How well do first-principles methods describe Tb3Mn3Ga2Si (P-62m)?

Volume
- calculated, DFT (r2SCAN): 20.21 Å³/atom
- lab: 20.09 Å³/atom (diffraction)